Within DFT-HSE06, Ga<sub>In</sub> (6-fold site) in Ba<sub>2</sub>In<sub>2</sub>O<sub>5</sub> (barium indium oxide) in Ima2, #46 (1 in 8) (remark: doubtful: the cell isn't fully relaxed) is found to have a computed widest gap near the Fermi level of 2.376 eV and a computed gap between filled and empty levels of 2.376 eV. In experiments on Ba2In2O5 (Ima2), the optical gap is 2.94 eV (at an unstated temperature, by diffuse reflectance spectroscopy, on a polycrystal).
An isolated sheet of Ca<sub>2</sub>Cl<sub>2</sub>S in R-3m, #166 (1 layer) was studied in DFT (LDA), where its electron affinity equals 3.79 eV.
Li<sub>2</sub>MgSSe<sub>3</sub>Zr in Pm, #6 was studied in DFT-HSE06, where its computed band gap equals 1.19 eV.
Sr<sub>La</sub> in Ag<sub>3</sub>Al<sub>4</sub>CuLa<sub>2</sub> in C222, #21 (1 in 6) was studied in DFT-r2SCAN, where its lattice constant a equals 6.260 Å, its lattice constant b equals 6.273 Å, its lattice constant c equals 10.62 Å, its mean distance from the doped site to its 16 nearest neighbours equals 3.448 Å and its change in volume per atom equals 0.414 %.
As<sub>4</sub>BrCa<sub>8</sub>ClI<sub>2</sub> in P2/m, #10 was studied in DFT-PBEsol (remark: doubtful: it relaxed to a cell whose proportions differ from the given one's by over 8%), where its formation energy equals -1.58 eV per atom.
O<sub>4</sub>PdSr<sub>2</sub>(010) surface in Pbam, #55 (9.8 Å film) was studied in DFT-r2SCAN, where its ionization potential equals 3.98 eV.
Within DFT-PBEsol, the (11-20) surface of SrNiCu2 in R3m (10.3 Å film) is found to have a surface energy of 1.22 J/m².
Within DFT-PBEsol, a (100) film of PdCuGa (about 8 Å thick, with Pt for the outermost Cu) is found to have a work function of 4.83 eV.
A (001)-oriented surface of YScO<sub>3</sub> (yttrium orthoscandate) in Pnma, #62 (10.8 Å film) was studied in HSE12, where its electron affinity equals 1.50 eV.
Se substituting for O (site 2 of 2) in AuPO4 in C2/c (6.25% Se) was studied in DFT-HSE06 (remark: doubtful), where its computed widest gap near the Fermi level equals 2.345 eV.
Within SevenNet-l3i5 (machine-learned potential), a neutral C interstitial in PtPd3 in I4/mmm (32-atom cell, Pd-rich) is found to have a formation energy of 1.24 eV.
Within DFT-r2SCAN, neutral V<sub>Si</sub> (next to 4 C) in Si<sub>2</sub>C (disilicon carbide) in I-4m2, #119 (54-atom cell) is found to have a density of states within about 0.4 eV of the Fermi level of 0.157 states/eV per atom.
Within EAM (force field), Co<sub>4</sub>Fe<sub>5</sub>Pd in P4/m, #83 is found to have a volume of 11.7 Å³ per atom.
Within DFT-PBEsol, Al<sub>3</sub>Cu<sub>8</sub>(100) surface in C2/m, #12 (11.9 Å film) is found to have a work function of 4.49 eV.
Within r²SCAN+SOC, Ba<sub>5</sub>Sr<sub>4</sub>(100) surface in I4/mmm, #139 (21.5 Å film) is found to have a density of states within about 0.2 eV of the Fermi level of 1.415 states/eV per atom.
Within AM05, Zr<sub>La</sub> (15-fold site) in LaPtSn<sub>2</sub> in P2<sub>1</sub>/m, #11 (1 in 8) (remark: doubtful: it includes the strain energy of another functional's geometry) is found to have a substitution energy of 1.57 eV.
Within LAK, CaGeSr(100) surface in P4/nmm, #129 (22.0 Å film) is found to have an electron affinity of 2.53 eV.
Within DFT-r2SCAN, the (100) surface of GdMn2Si2 in I4/mmm (3.9 Å film) is found to have a work function of 4.02 eV.
Within DFT-r2SCAN, neutral O<sub>i</sub> in C<sub>4</sub>MoTi<sub>6</sub>V in R3m, #160 (24-atom cell, from the pure elements) is found to have a formation energy of -6.19 eV.
An isolated sheet of Mo<sub>2</sub>NbSe<sub>4</sub>Te<sub>2</sub> in Cm, #8 (2 layers) was studied in r²SCAN+D3(BJ), where its cleavage energy equals 0.46 J/m².
Hg<sub>In</sub> in InLu<sub>2</sub>Ni<sub>2</sub> in P4/mbm, #127 (1 in 6) was studied in SG4, where its density of states within about 0.4 eV of the Fermi level equals 0.681 states/eV per atom.
An isolated sheet of MoReSe<sub>6</sub>Ta in Cm, #8 (2 layers) was studied in rVV10 (remark: doubtful), where its electron affinity equals 4.33 eV.
A (11-20)-oriented surface of Ba<sub>2</sub>NH (barium hydride nitride) in P-3m1, #164 (5.8 Å film) was studied in DFT-PBEsol, where its computed band gap equals 0.76 eV.
Within r²SCAN+SOC, Au<sub>2</sub>BiIn<sub>2</sub>Sn(11-20) surface in R3m, #160 (9.3 Å film) is found to have a density of states within about 0.2 eV of the Fermi level of 0.443 states/eV per atom.